At the PBE+D3(BJ) level, titanium(IV) chloride (TiCl4) in C2/c shows a ΔEf of -1.65 eV/atom. At the r2SCAN level, the (110) facet of γ''-iron mononitride (4.4 Å film) (remark: doubtful) shows a mean density of states in a window of roughly ±0.2 eV centred on EF of 0.694 states/eV per atom. At the PBE level, neutral antisite Ni on the Al sublattice (site 2 of 2) in Ni3Al4 in P-1 (35-atom cell, Al-rich) shows a ΔEf of 2.42 eV. According to PBEsol, monoclinic niobium ditelluride in C2/m has a lattice parameter along the a axis of 14.52 Å, a unit-cell parameter b of 3.602 Å, a lattice constant c of 9.286 Å, a ρ of 7.604 g/cm³, a mean nearest-neighbor separation of 2.733 Å and a lattice angle β of the conventional cell of 110.1 degrees. When it is measured, a = 19.436, b = 3.645, c = 9.327 Å (single crystal, 295 K, single-crystal XRD, on the paper's own axes) and the density is 7.6 g/cm³. At the PBEsol level, Hg3Zn2SeTe4 in Cm shows a ΔEf of -0.18 eV/atom. At the r2SCAN level, the (11-20) facet of PbSn2Se3 in P-3m1 (4.2 Å film) (remark: doubtful: it includes the strain energy of another functional's geometry) shows a surface energy of 0.16 J m-2. According to PBE, the (11-20) facet of hexagonal close-packed ruthenium (8.2 Å film) has a mean density of states in a window of roughly ±0.2 eV centred on EF of 1.482 states/eV per atom. At the PBE+D3(BJ) level, GeAsSe in Pnna shows a calculated minimum vertical band gap of 1.322 eV.